Simulation summary

BaSr2Ti3O9 in P-3m1, -0.5% biaxial strain in the (0001) plane
functional: r2SCAN meta-GGA
mean atomic volume: 12.2 Å^3/atom

B3 beryllium selenide, -2% strain applied along the [110] axis
functional: DFT-LDA
mean atomic volume: 16.3 Å^3/atom

ordered BaZr0.5Ti0.5O3 in P4/mmm, 2.5 GPa
functional: PET-MAD-S 1.6 (machine-learned potential)
mean atomic volume: 13.6 Å^3/atom

wurtzite Si0.5Ge0.5, +3.6% isotropic strain within the (0001) plane
functional: MACE-MPA-0 (machine-learned potential)
mean atomic volume: 23.2 Å^3/atom

Gd2FeRh5B2 in P4/mbm
functional: PBE+U
mean atomic volume: 14.6 Å^3/atom

Cu2Cl3 in R-3c
functional: GGA-PBEsol
mean atomic volume: 18.0 Å^3/atom

beta-cobalt metal
functional: PBE+rVV10L
mean atomic volume: 10.7 Å^3/atom
measured: volume 11.17 Å³/atom (diffraction)

ordered GaTe0.5Se0.5 in P-3m1, +3.6% isotropic strain within the (0001) plane
functional: PBEsol+D3(BJ)
mean atomic volume: 27.4 Å^3/atom

Sr2IrVO6 in I4/m, +2% isotropic strain within the (110) plane
functional: GGA-PBE
mean atomic volume: 12.3 Å^3/atom

Rb2PtC2 in P-3m1
functional: GGA-PBE
mean atomic volume: 27.2 Å^3/atom
measured: volume 26.08 Å³/atom (diffraction)

Pb2ZrNbO6 in P4/mmm, +1.5% strain applied along the [110] axis
functional: SevenNet-l3i5 (machine-learned potential)
mean atomic volume: 14.5 Å^3/atom

WRuO4 in Cmmm, -1% isotropic strain within the (010) plane
functional: GGA-PBE
mean atomic volume: 10.9 Å^3/atom

Mg4S2SeTe in P3m1
functional: PET-OMat-S (machine-learned potential)
mean atomic volume: 26.6 Å^3/atom

NaV11O17 in Cm
functional: PBE+U
mean atomic volume: 13.3 Å^3/atom

SnGeSi10 in Cm, +2.4% biaxial strain in the (001) plane
functional: GFN1-xTB (tight binding)
mean atomic volume: 23.6 Å^3/atom

AsSbSeTe2 in R3m
functional: MACE-MPA-0+D3(BJ) (machine-learned potential)
mean atomic volume: 27.8 Å^3/atom

Sr2ZrSnO6 in I4/m
functional: BLYP
mean atomic volume: 14.6 Å^3/atom

Sn2CSi5 in Cmm2
functional: GGA-PBEsol
mean atomic volume: 20.2 Å^3/atom

PdAu3In in P3m1
functional: GGA-PBE
mean atomic volume: 20.5 Å^3/atom

BaAlGeH in P3m1, -0.75% uniaxial strain along [0001]
functional: r2SCAN meta-GGA
mean atomic volume: 21.5 Å^3/atom
measured: unstrained BaAlGeH (P3m1): volume 21.32 Å³/atom (300 K, diffraction)

TiSn3S7Te in R3m
functional: PET-MAD-S 1.6 (machine-learned potential)
mean atomic volume: 24.1 Å^3/atom

B2NP in R3m
functional: GGA-PBE
mean atomic volume: 8.9 Å^3/atom

CuAu-I ordered In0.5Ga0.5As
functional: PBE+D3
mean atomic volume: 26.1 Å^3/atom

spinel Co2TiO4 in Fd-3m
functional: PET-OMat-S (machine-learned potential)
mean atomic volume: 10.9 Å^3/atom